| crystal | symmetry | system | functional | V/N [Å³ per atom] | measured |
|---|---|---|---|---|---|
| BaGaAlS4 | P4/nbm, no. 125 | - | r2SCAN | 26.0 | - |
| LiZrRhSn | F-43m | - | PET-MAD-S 1.6 (machine-learned potential) | 16.8 | - |
| SrMg2Pt | R3m | - | r2SCAN+SOC | 26.2 | - |
| spinel magnesium indium selenide | - | - | r2SCAN | 26.0 | - |
| TlGaO2Cl2 | C2/c, no. 15 | - | SCAN+rVV10 | 18.5 | - |
| In3Al2AsSb4 | R3m, no. 160 | -2% biaxial strain in the (10-10) plane | SevenNet-0 (machine-learned potential) | 31.9 | - |
| Ge2SO3 | P2_1, no. 4 | - | SevenNet-0 (machine-learned potential) | 18.1 | - |
| InGaAl2N4 | R-3m, no. 166 | -1% uniaxial strain along [0001] | PBEsol | 9.6 | - |
| NaBaOH | P4/nmm | - | r2SCAN | 17.2 | - |
| Ba2BiNbO6 | R-3 | +1% biaxial strain in the (0001) plane | r2SCAN+D3(BJ)-ATM | 15.8 | - |
| CaZn3Bi2N6 | P1, no. 1 | - | PET-OMAD-S (machine-learned potential) | 14.6 | - |
| Al4GaN5 | Immm | - | r2SCAN+D4 | 8.4 | - |
| InGaAl2Sb4 | I-4, no. 82 | - | HSE06 | 30.6 | - |
| Ga2BAlN3P | Pm, no. 6 | - | r2SCAN | 11.4 | - |
| CsKHfF6 | P312, no. 149 | - | r2SCAN | 23.0 | - |
| γ′-TaCo3 | - | +1.5% biaxial strain in the (001) plane | EAM (force field) | 12.5 | unstrained TaCo3 (Pm-3m): volume = 12.36 Å³/atom (diffraction) |
| La2MgZnN | P4/mmm, no. 123 | at 1.5 GPa | HSE06 | 22.3 | - |
| Zn7Al | Fm-3m, no. 225 | - | LAK | 15.4 | - |
| Y3SbS2 | Immm | - | r2SCAN | 24.1 | - |
| Ta3Nb4 | I4/mmm, no. 139 | -0.8% biaxial strain in the (001) plane | PBEsol | 17.5 | - |
| NbMoSe3Te | P3m1, no. 156 | - | rVV10 | 23.3 | - |
| PbO2 | I4/m | -1.5% uniaxial strain along [110] | r2SCAN | 17.6 | unstrained PbO2 (P42/mnm): volume = 13.88 Å³/atom (diffraction) |
| half-Heusler ZrRhSb | - | - | r2SCAN | 20.8 | - |
| Gd2BiO2 | I4/mmm, no. 139 | +1% uniaxial strain along [001] | HSE12 | 21.0 | - |
| Pd7Ir | Fm-3m, no. 225 | - | vdW-DF-C09 | 14.4 | - |
| Pd5Ge | C2/m, no. 12 | - | HSE03 | 14.9 | - |
| Nb6InBi | Pm-3, no. 200 | - | MACE-MPA-0 (machine-learned potential) | 19.3 | - |
| NaGeP | P3m1 | - | LDA | 20.7 | - |
| Li3Zn | Fm-3m, no. 225 | - | MACE-MPA-0 (machine-learned potential) | 16.7 | - |
| half-Heusler NbRhSn | - | - | PET-OMAD-S (machine-learned potential) | 19.1 | volume = 19.21 Å³/atom (diffraction) |
| ScAlN2 | I41/amd | -0.75% biaxial strain in the (001) plane | PET-OMAD-S (machine-learned potential) | 9.8 | - |
| Ta2CrFe | Fm-3m, no. 225 | - | PET-OMat-S (machine-learned potential) | 14.5 | - |